First-principles data

According to r²SCAN, Cu2HgZrS2Te2 (C2) (-1.5% uniaxial strain along [001]) has a calculated band gap of 0.4 eV. At the MACE-MPA-0 (machine-learned potential) level, AgPd2Ge (P4/mmm, #123) shows a formation energy of -0.2 eV per atom. According to HSEsol, WCr10 (C2/m) (+1% biaxial strain in the (010) plane) has a density of states within about 0.4 eV of the Fermi level of 0.448 states/eV per atom. According to GGA-PBEsol, NiCoFe2 (P4/mmm, #123) ((110)-plane biaxial strain: -1.5%) has a lattice constant a of 2.870 Å, a lattice constant c of 5.227 Å, a density of 8.850 g/cm³, a mean distance to the nearest neighbour of 2.391 Å, a shortest distance from Fe to its first shell of neighbours of 2.390 Å and a longest distance from Fe to its first shell of neighbours of 2.870 Å. According to EV93, WSi4C5 (R3m, #160) has a density of states within about 0.2 eV of the Fermi level of 0.204 states/eV per atom. According to HSE06, GaAlHg2Ti2Hf2 (Pmm2, #25) has a formation energy of -0.3 eV per atom. At the PET-OMAD-S+D3(BJ) (machine-learned potential) level, carbon disulfide (CS2) (P4_2/mnm, #136) ((001)-plane biaxial strain: +1.5%) (remark: doubtful: it relaxed to a cell whose proportions differ from the given one's by over 8%; without LO-TO splitting) shows a highest zone-center phonon of 1516 cm⁻¹. Experiment gives unstrained CS2 (Cmce) a highest zone-centre phonon of 1530 cm⁻¹ (ATR infrared). At the r²SCAN level, BiLuLa3Sb3 (Amm2, #38) (under biaxial strain of +1.5% in the (001) plane, other dimensions fixed) shows a mean distance to the nearest neighbour of 3.222 Å, a shortest distance from Bi to its first shell of neighbours of 3.207 Å and a longest distance from Bi to its first shell of neighbours of 3.356 Å. According to GGA-PBEsol, WMo6 (C2/m) (-0.8% biaxial strain in the (001) plane) has a volume of 15 Å³ per atom. According to DD-RSH-CAM, In2O3 (Pbca) has a calculated smallest direct gap of 3.634 eV. Experimentally, In2O3 (cubic, Ia-3) has a band gap of 2.8 eV (direct). According to r2SCANh, AlIn3NAs3 (P3m1, #156) ((0001)-plane biaxial strain: +1.2%) has a calculated band gap of 0.2 eV. According to r²SCAN, PbInAu4Ag2Mg4 (P2/m, #10) has a density of states within about 0.4 eV of the Fermi level of 0.270 states/eV per atom.